Computed values

1. GeSi₂N₄ (P2₁/m), -1.6% (001) biaxial strain: mBJ calculated smallest valence-to-conduction band gap at the same k-point 4.965 eV
2. TiSiC₂ (P3m1), cell parameters taken from ZrSiC₂: WC calculated smallest valence-to-conduction band gap at the same k-point 1.298 eV
3. cubic SrCl₂, shear strain of +2.25% between the [110] and [001] directions: GW (G0W0@PBE) calculated smallest valence-to-conduction band gap at the same k-point 7.876 eV; vs measured: unstrained SrCl2 (Fm-3m): band gap = 7.5 eV (Cl K and L2)
4. Hf₂GeSiO₈ (I4̄m2): HSE calculated smallest valence-to-conduction band gap at the same k-point 6.785 eV